Simulation summary

When Al4PSb2As (Pmm2) is calculated with DFT (PBE) (remark: without LO-TO splitting), the highest optical phonon frequency at Γ is 374 cm⁻¹.

When YGa3 (Pm-3m) (at 10 gigapascals) is calculated with PET-OMAD-S (machine-learned potential) (remark: without LO-TO splitting), the highest optical phonon frequency at Γ is 249 cm⁻¹.

When wurtzite GaSb (P63mc) is calculated with MACE-MPA-0 (machine-learned potential) (remark: without LO-TO splitting), the highest optical phonon frequency at Γ is 203 cm⁻¹. In experiments on GaSb (F-43m), the highest zone-centre phonon is 226 cm⁻¹ (by Raman scattering, on a bulk sample).

We ran r2SCAN meta-GGA on damiaoite (PtIn2) (at 4 gigapascals) (remark: without LO-TO splitting) and found that its highest optical phonon frequency at Γ is 150 cm⁻¹.

We ran PET-OMat-S (machine-learned potential) on NaCuS (P4/nmm) (remark: without LO-TO splitting) and found that its highest optical phonon frequency at Γ is 261 cm⁻¹.

When TiWCo4 (F-43m) is calculated with EAM (force field) (remark: without LO-TO splitting), the highest optical phonon frequency at Γ is 427 cm⁻¹.

When InScO3 (P3m1) is calculated with SevenNet-0 (machine-learned potential) (remark: without LO-TO splitting), the highest optical phonon frequency at Γ is 552 cm⁻¹.

We ran r2SCAN+D3(BJ) on wurtzite AlN (P63mc) (-0.75% biaxial strain in the (0001) plane) (remark: without LO-TO splitting) and found that its highest optical phonon frequency at Γ is 753 cm⁻¹. In experiments on AlN (F-43m), the highest zone-centre phonon is 646 cm⁻¹ (film, infrared spectroscopic ellipsometry).